DFT results

## BaCoGe in P4/nmm
r²SCAN results
volume per atom: 27 A^3/atom

## Fe2Rh2Pt5 in Fmmm
r²SCAN results
volume per atom: 14 A^3/atom

## YNiAl3 in Pnma
PET-OMat-S (machine-learned potential) results
volume per atom: 18 A^3/atom

## Ca2Ti2SO5 in Fmm2
MACE-MPA-0 (machine-learned potential) results
volume per atom: 14 A^3/atom

## CdPbAsSb in I212121
r²SCAN results
volume per atom: 33 A^3/atom

## TaNbPd6 in P-6m2
LAK results
volume per atom: 16 A^3/atom

## LuWO4 in P2/c
PBEsol results
volume per atom: 12 A^3/atom

## TlTaF6 in Fm-3m
HSE06 results
volume per atom: 27 A^3/atom

## Ti3SiO8 in P3m1
HSE06 results
volume per atom: 22 A^3/atom

## ordered TiTa0.5Nb0.5Mo6 in I4/mmm
PET-MAD-S 1.6 (machine-learned potential) results
volume per atom: 16 A^3/atom

## Li2TeS3 in P21/c
MACE-MPA-0 (machine-learned potential) results
volume per atom: 21 A^3/atom

## MgScCu2Ga2 in P-3m1
PBEsol results
volume per atom: 16 A^3/atom

## Ta6FeIr in Pm-3
r²SCAN results
volume per atom: 17 A^3/atom

## NaLuO2 in I41/amd
PET-OMAD-S+D3(BJ) (machine-learned potential) results
remark: doubtful: it relaxed to a cell whose proportions differ from the given one's by over 8%
volume per atom: 12 A^3/atom

## CsRbVF2Br4 in I-4m2
HSE06 results
volume per atom: 33 A^3/atom

## RaPbTeO6 in P312
PBEsol results
volume per atom: 17 A^3/atom

## HfSn3S4Se4 in Cm
MACE-MPA-0+D3(BJ) (machine-learned potential) results
volume per atom: 24 A^3/atom

## TaTi4Pt3 in Cmmm
r²SCAN results
volume per atom: 16 A^3/atom

## Sr3AlO in Pm-3m
vdW-DF3-opt2 results
volume per atom: 27 A^3/atom

## Ni2CuAl5 in P2
PBEsol results
volume per atom: 13 A^3/atom

## Fe4Pd4Ni5 in I4/m
PET-OMat-S (machine-learned potential) results
volume per atom: 13 A^3/atom

## Ir2YO6 in P-31m
HISS results
volume per atom: 12 A^3/atom

## Ca3V2O7 in I4/mmm
PET-OMAD-S (machine-learned potential) results
volume per atom: 11 A^3/atom

## TiTa2Nb2 in C2/m
PET-OMat-S (machine-learned potential) results
volume per atom: 18 A^3/atom

## NiSi in C2/m
PET-OMat-S (machine-learned potential) results
volume per atom: 12 A^3/atom
observed: NiSi (Pnma): volume = 12.10 Å³/atom (diffraction)

## MgYGe in I4/mmm
PBEsol results
volume per atom: 22 A^3/atom

## ordered AgZn2Al0.5Ga0.5Se4 in Amm2
optPBE-vdW results
volume per atom: 25 A^3/atom

## RaSnF6 in R-3
PET-MAD-S 1.6+D3(BJ) (machine-learned potential) results
volume per atom: 15 A^3/atom

## HgB2SnO6 in R-3
LDA results
volume per atom: 11 A^3/atom

## IrPTe in Pmn21
SOGGA results
volume per atom: 19 A^3/atom

## Cs2SnHgBr6 in R-3
HSE06 results
volume per atom: 37 A^3/atom

## IrPd5 in Amm2
r²SCAN results
volume per atom: 15 A^3/atom